DFT results

Formula & Symmetry & Case & Method & Remark & Result & experiment \\
\hline
ordered Si0.5Sn0.5 & Pmm2 & As_{Sn} (site 3 of 4), x_As = 25% & r²SCAN & - & theoretical energy gap between occupied and unoccupied states 0.000 eV & - \\
PdSe2 & Pa-3 & (001) surface, 9.4 Å film & GGA-PBE & - & DOS near E_F (about ±0.2 eV) 0.414 states/eV per atom & - \\
ordered Zn0.5Cd0.5CO3 & R-3 & V_{O}×, 40-atom supercell, elemental reference states & DFT-LDA & doubtful: it includes the strain energy of another functional's geometry & defect formation energy 4.93 eV & - \\
ordered InSb0.5As0.5 & P-4m2 & - & PET-OMat-S (machine-learned potential) & - & Debye characteristic temperature from elastic data 205.7 K & - \\
ordered Ga0.5Al0.5As & Pmn2_1 & - & HSE06@PBE & - & theoretical E_g 1.98 eV & - \\
Lu2IrAgBi2 & R3m & neutral Lu-on-Ag antisite, 24-atom cell & GGA-PBE & doubtful: the average over energy may be far from the value at the Fermi level itself, and can even change the other way & DOS near E_F (about ±0.4 eV) 0.274 states/eV per atom & - \\
anti-NiAs-type NbN & - & - & GGA-PBEsol & - & lattice constant a 2.958 Å; c-axis lattice parameter 5.504 Å; D_calc 8.516 g/cm3; average nearest-neighbor distance 2.193 Å; minimum atomic pair distance r_min 2.193 Å & a = 2.968, c = 5.548 Å (hexagonal); NbN (cubic, Fm-3m): density = 8.47 g/cm³ (298 K) \\
HfZr2N3 & P-3m1 & - & WC & - & DOS near E_F (about ±0.4 eV) 0.316 states/eV per atom & - \\
spinel CdGa2O4 & Fd-3m & - & GGA-PBE & - & theoretical max. energy gap near E_F 1.814 eV; theoretical energy gap between occupied and unoccupied states 1.814 eV & band gap = 3.5 eV (powder, diffuse reflectance) \\
HfCl4 & P2/c & - & PET-OMat-S (machine-learned potential) & doubtful: it includes the strain energy of another functional's geometry & formation energy per atom -2.04 eV per atom & formation enthalpy = -237 kcal/mol (298 K) \\
ordered TiGe0.5Si1.5 & C2 & - & BLYP & - & DOS near E_F (about ±0.4 eV) 0.354 states/eV per atom & - \\
Ni3C & R-3c & Mn_{Ni}, 1 of 24 replaced & MACE-MPA-0 (machine-learned potential) & - & substitution energy -0.16 eV & - \\